TiW2CrN2 (P4mm), (110) surface, 8.4 Å film
functional: r2SCAN
average nearest-neighbor distance: 2.047 Å
slab thickness between the outermost nuclei: 6.756 Å
minimum nearest-neighbour distance: 1.959 Å

orthorhombic thallium monobromide, atomically thin sheet, 4-layer
functional: r²SCAN+rVV10
E_vac − E_VBM: 5.4 eV

2H-NbS2 (P63/mmc), Gd substituting for Nb, 1 in 8
functional: HSE06+D3(BJ)
remark: doubtful: it includes the strain energy of another functional's geometry
substitution energy E_sub: -0.3 eV

ZrSnTe4 (Imma), neutral Sn-site vacancy (V_{Sn}), cell size N_atoms = 24
functional: r²SCAN+SOC
DOS near EF (about ±0.4 eV): 0.531 states/eV per atom

In2STe2 (Fdd2)
functional: HSE06
calculated largest Eg near the Fermi energy: 1.875 eV
calculated ε(lowest unoccupied) − ε(highest occupied): 1.875 eV

LaRhPdSbAs (P4/nmm)
functional: r2SCAN
DOS near EF (about ±0.2 eV): 0.405 states/eV per atom

GaAl4N2P3 (I-4m2), (100) surface, 5.4 Å film
functional: r2SCAN
average nearest-neighbor distance: 2.055 Å
slab thickness between the outermost nuclei: 4.267 Å
minimum nearest-neighbour distance: 1.876 Å

SnGe2SiO8 (P2/m), neutral Ge-site vacancy (V_{Ge}), cell size N_atoms = 48
functional: r²SCAN+rVV10
calculated largest Eg near the Fermi energy: 1.980 eV
calculated ε(lowest unoccupied) − ε(highest occupied): 0.000 eV

ordered GeSe0.5Te0.5 (Pmc2_1)
functional: r²SCAN+rVV10
directional harmonic mean hole mass ⟨1/mh*⟩⁻¹: 0.458 m_0

HfGeS(100) surface (P4/nmm), 7.2 Å thin film
functional: r2SCAN
remark: doubtful
electron work function: 4.6 eV

MgCdSSe (Cm)
functional: PET-OMAD-S (machine-learned potential)
V/N: 25 A^3/atom

CaRhAl5 (P4/mmm), Al-site Pb (Pb_{Al}) (12-fold site), site fraction 1/20
functional: r2SCAN
DOS near EF (about ±0.4 eV): 0.304 states/eV per atom

MgHg2ZnTe4 (R3m), (11-20) surface, 6.8 Å film
functional: PBEsol
E_vac − E_VBM: 5.1 eV

VNiGa (P6_3/mmc)
functional: HSE06
DOS near EF (about ±0.4 eV): 0.639 states/eV per atom

orthorhombic zinc tin nitride(010) surface (Pna2_1), 10.1 Å thin film
functional: HSE12s
calculated lowest direct band-gap energy E_dir: 1.590 eV

WIr(110) surface (P4/mmm), 11.7 Å thin film
functional: WC
DOS near EF (about ±0.2 eV): 0.725 states/eV per atom

SrZnO2 (Pnma), (010) surface, 6.6 Å film
functional: HSE12
E_vac − E_VBM: 6.1 eV

TiCrC2 (P6_3/mmc), C-site N (N_{C}), site fraction 1/16
functional: vdW-DF3-opt1
remark: doubtful: it includes the strain energy of another functional's geometry
substitution energy E_sub: -1.5 eV

double perovskite MgLa2GeO6
functional: PBEsol+D3
calculated largest Eg near the Fermi energy: 4.432 eV
calculated ε(lowest unoccupied) − ε(highest occupied): 4.432 eV

ZrCo2BSi (I4mm), B-site Ga (Ga_{B}), site fraction 1/5
functional: HSE06
substitution energy E_sub: 1.2 eV

Co2ZnSn4 (R-3m)
functional: optPBE-vdW
DOS near EF (about ±0.2 eV): 0.509 states/eV per atom

Sr6SiSn2 (P31m), neutral Sn vacancy, 27-atom cell
functional: r2SCAN
calculated ε(lowest unoccupied) − ε(highest occupied): 0.000 eV

NiAs-type aluminum monophosphide, Al-site As (As_{Al}), site fraction 1/18
functional: PBEsol+D3
DOS near EF (about ±0.4 eV): 0.182 states/eV per atom

Mg8In (I4/mmm)
functional: r²SCAN+D3(BJ)
DOS near EF (about ±0.4 eV): 0.364 states/eV per atom

SrMo3W3S8 (P1)
functional: mBEEF
calculated VBM–CBM gap: 0.0 eV

Be2Zr (P6/mmm), (10-11) surface, 9.2 Å film
functional: LDA
remark: doubtful: it includes the strain energy of another functional's geometry
surface formation energy: 1.9 J/m2

SrCoNi2 (R-3m)
functional: LDA
remark: without LO-TO splitting
highest phonon wavenumber at q = 0 (without LO–TO splitting): 297 cm⁻¹

NbRuP(001) surface (Pnma), 10.7 Å thin film
functional: HSEsol
electron work function: 4.0 eV

strontium tetraborate (Pmn2_1), O-site H (H_{O}) (site 3 of 4), site fraction 1/28
functional: r²SCAN+D3(BJ)-ATM
calculated largest Eg near the Fermi energy: 4.020 eV
calculated ε(lowest unoccupied) − ε(highest occupied): 2.116 eV
experiment: undoped SrB4O7 (orthorhombic Pmn21): optical gap 10.33 eV (optical absorption edge)

MnCo2PtNi4 (P-4m2)
functional: PBEsol
V/N: 11 A^3/atom

MnPdGa2(110) surface (P4/mmm), 3.9 Å thin film
functional: PBEsol
average nearest-neighbor distance: 2.591 Å
slab thickness between the outermost nuclei: 2.118 Å
minimum nearest-neighbour distance: 2.582 Å

Zr2Mo2C3 (R3m)
functional: vdW-DF3-opt1
DOS near EF (about ±0.2 eV): 0.598 states/eV per atom